Computed values

Calculations on Cs4HFCl2 [Cmmm] with PBE0@PBE yield a calculated smallest direct gap of 5.363 eV.

With GGA-PBE, we obtain for δ-NbNi3 a unit-cell edge length a of 4.253 angstrom, a b of 5.112 angstrom, a unit cell dimension c of 4.551 angstrom, a calculated density of 9.027 g/cc, a mean nearest-neighbour distance of 2.533 angstrom and a shortest bond length from Nb to its first coordination sphere of 2.560 angstrom. As measured, it has a = 4.25, b = 5.11, c = 4.54 Å (diffraction, on the paper's own axes).

With PBE+U, we obtain for LiSrMn2F11 [I4/mcm] a unit-cell edge length a of 8.930 angstrom and a unit cell dimension c of 10.38 angstrom.

With vdW-DF2, we obtain for SiC [P63/mmc] (under an applied pressure of 8 GPa) a volume of 13.8 A^3/atom. Experiment gives SiC (R3m) at ambient pressure a volume of 10.36 Å³/atom (diffraction).

With PBE+D3, we obtain for rock-salt LiH a one-third of the trace of the high-frequency dielectric tensor of 4.511, a polarization-averaged long-wavelength refractive index of 2.124 and an optical anisotropy Δn (n_e − n_o) of 0.000. In the lab, it shows an electronic permittivity of 3.6 (table mostly at 300 K) and a refractive index of 1.9847 (at 589.2 nm, 298 K, prism refraction).

Calculations on GaInO3 [P63/mmc] with GGA-PBE yield an electron effective mass m* of 0.18 m0.

Calculations on ordered Sr0.25Ca0.75F2 [Pm-3m] (+3% strain along [111], no Poisson relaxation) with GGA-PBEsol yield a minimum optical phonon frequency ω_min at the Γ point (imaginary modes negative) of 94.07 cm⁻¹, a one-third of the trace of the high-frequency dielectric tensor of 2.288, a polarization-averaged long-wavelength refractive index of 1.512 and an optical anisotropy Δn (n_e − n_o) of -0.005.

With DFT-LDA, we obtain for MgSnO2 [Amm2] (remark: doubtful: it includes the strain energy of another functional's geometry) an enthalpy of formation of -1.94 eV/atom.

With DFT-LDA, we obtain for Zr2CN [P4/mmm] (+3% biaxial strain in the (100) plane) a volume of 12.6 A^3/atom.

Calculations on TaAl2 [P6222] (at 8 GPa) with GGA-PBEsol yield a volume of 15.6 A^3/atom.

With GGA-PBEsol, we obtain for Al2InN3 [Immm] a polycrystalline shear modulus in the Voigt-Reuss-Hill approximation of 144.9 GPa, an aggregate Young's modulus Y (VRH) of 358.0 GPa, a Poisson's ratio (Voigt–Reuss–Hill average) of 0.235, a longitudinal sound speed in the polycrystalline material of 8.400 km/s and a transverse sound velocity v_t of the polycrystalline aggregate of 4.943 km/s.

Calculations on Au2Cu2InSb [I4mm] with GGA-PBE yield a volume of 19.0 A^3/atom.